{"formula": "Zr4N3O", "sg": "Cmmm", "xc": "r2SCAN", "V/N [Å³/atom]": 12}
{"formula": "C40 tantalum disilicide", "sg": "No. 181", "xc": "SevenNet-0 (machine-learned potential)", "V/N [Å³/atom]": 15, "measured": "volume = 14.47 Å³/atom (diffraction)"}
{"formula": "CeAgGe", "sg": "No. 186", "xc": "HSE06", "V/N [Å³/atom]": 23, "measured": "volume = 22.98 Å³/atom (diffraction)"}
{"formula": "Al4NP2As", "sg": "Amm2", "xc": "PBEsol", "V/N [Å³/atom]": 18}
{"formula": "SrPbP", "sg": "No. 129", "xc": "PBEsol", "V/N [Å³/atom]": 29}
{"formula": "Zr2P", "sg": "No. 129", "xc": "MACE-MPA-0 (machine-learned potential)", "V/N [Å³/atom]": 18}
{"formula": "Sr2ScAlO6", "sg": "No. 225", "xc": "TM", "V/N [Å³/atom]": 12}
{"formula": "MgS2O6", "sg": "R3", "xc": "r2SCAN+D3(BJ)", "V/N [Å³/atom]": 14}